First-principles data

[GGA-PBEsol] K2As2SnS6 (P-3) (remark: without LO-TO splitting): highest-frequency Γ mode without LO–TO splitting = 387 cm^-1
[GGA-PBEsol] Sn2PbSi5 (P-42m) (remark: without LO-TO splitting): highest-frequency Γ mode without LO–TO splitting = 421 cm^-1
[GGA-PBE] rutile magnesium fluoride, +3% biaxial strain in the (001) plane (remark: without LO-TO splitting): highest-frequency Γ mode without LO–TO splitting = 458 cm^-1; vs measured: unstrained MgF2 (P42/mnm): highest zone-centre phonon = 515 cm⁻¹ (polarized Raman scattering at room temperature)
[GGA-PBEsol] FeCoMnNi (Pmmm) (remark: without LO-TO splitting): highest-frequency Γ mode without LO–TO splitting = 307 cm^-1